First-principles data

Al3InPAs3 in Pm, Pb substitutional on Al (PbAl) (next to 4 As), 1 in 12
functional: PBEsol
lattice parameter along the a axis: 6.713 angstrom
unit-cell parameter b: 4.065 angstrom
lattice constant c: 7.023 angstrom
mean distance between the dopant and its 4 nearest neighbours: 2.740 angstrom
per-atom volume change ΔV/V0: 2.455 %

RbTlSnF6 in P3m1, (11-20) face, 12.4 Å film
functional: PBE
VBM depth below vacuum: 7.81 eV

CuZnAl4 in I422, Ag substitutional on Cu (AgCu), 1 in 4
functional: RPBE
N(E) within ~0.4 eV of EF: 0.270 states/eV per atom

YScGaN3 in P3m1, C substitutional on N (CN) (next to 3 Ga and 3 Sc), 1 in 12
functional: HSE06
computed gap between the highest occupied and lowest unoccupied levels: 0.534 eV
maximum site-projected spin moment: 0.312 μB

NbWS2Te2 in P3m1, I substitutional on Te (ITe) (next to 3 W), 1 in 8
functional: PBE+D3(BJ)
lattice parameter along the a axis: 3.395 angstrom
lattice constant c: 12.76 angstrom
per-atom volume change ΔV/V0: -0.775 %

Hf2W2C3 in R-3m
functional: r2SCAN
N(E) within ~0.4 eV of EF: 0.438 states/eV per atom

HfZrO4 in P21/m
functional: PBE
lattice parameter along the a axis: 6.379 angstrom
unit-cell parameter b: 3.613 angstrom
lattice constant c: 6.382 angstrom
ρ_calc: 8.074 g/cm3
mean nearest-neighbour (NN) spacing: 2.075 angstrom
conventional unit cell angle β: 111.1 deg

MgAlPO5 in P21/c
functional: PBEsol
E_form: -2.77 eV per atom
measured: MgAlPO5 (phase not stated): formation enthalpy -2394 kJ/mol, or -3.102 eV/atom

Li3Ga2AlO6 in C2/m
functional: LDA
computed band gap Eg: 4.78 eV

LaPd2As2 in I4/mmm, (100) face, 10.6 Å film
functional: LDA
surface energy σ: 1.29 J/m²

Al2Ga4As3I3 in Cm
functional: PET-OMat-S (machine-learned potential)
remark: doubtful: it includes the strain energy of another functional's geometry
mixing enthalpy with respect to Cm Ga2AsI and Cm Al2AsI: -6.258 meV/atom

orthorhombic GeS, 2D slab, 2 layers
functional: rev-vdW-DF2
computed minimum direct band gap: 1.398 eV
measured: bulk GeS (Pnma): smallest direct gap 1.7 eV (single crystal, 20 K, photoreflectance)

Ag4BC3 in P-6m2
functional: PBEsol
mean atomic volume: 12.9 Å³ per atom

LuTaO4 in I41/amd
functional: PBE
isotropic shear modulus μ (Hill approximation): 35.72 GPa
E_VRH: 98.46 GPa
elastic tensor component C11: 240.7 GPa
elastic tensor component C12: 71.50 GPa
elastic tensor component C13: 85.93 GPa
elastic tensor component C33: 246.9 GPa

monoclinic LiYO2, (010) face, 12.2 Å film
functional: PBE
computed minimum direct band gap: 3.073 eV

W in Im-3m
functional: vdW-DF-cx
N(E) within ~0.4 eV of EF: 0.490 states/eV per atom

Al5GaN6 in C2/m
functional: PBEsol
ρ_calc: 4.716 g/cm3
mean nearest-neighbour (NN) spacing: 2.027 angstrom
lattice parameter along the a axis: 14.98 angstrom
unit-cell parameter b: 2.883 angstrom
lattice constant c: 4.993 angstrom
conventional unit cell angle β: 109.5 deg

Al5InGa2Se8, 2D slab
functional: HSE06
remark: doubtful
E_vac − E_CBM: 3.57 eV

MgCoO2 in Pmn21, (100) face, 9.8 Å film
functional: PBE+U
remark: not the ground state
VBM depth below vacuum: 4.49 eV

ZrB2, (11-20) slab, about 8 Å thick, with Hf for the outermost Zr
functional: r2SCAN
N(E) within ~0.2 eV of EF: 0.399 states/eV per atom

PbSiN2 in P3m1
functional: PBE+D3(BJ)
hole effective mass mh* harmonically averaged over directions: 0.439 mₑ

Cr2SbBr2I in Pmm2, sheet, 2 layers
functional: rev-vdW-DF2
electron spin polarization in an energy window around EF: 84.57 %
maximum site-projected spin moment: 3.396 μB

KNaTaNbO6 in Pmmm
functional: LDA
computed band gap Eg: 1.72 eV

hexagonal close-packed La, (10-10) face, 15.9 Å film
functional: PBE
remark: doubtful: the k-mesh, or the interpolation on it, may be too coarse
N(E) within ~0.2 eV of EF: 1.775 states/eV per atom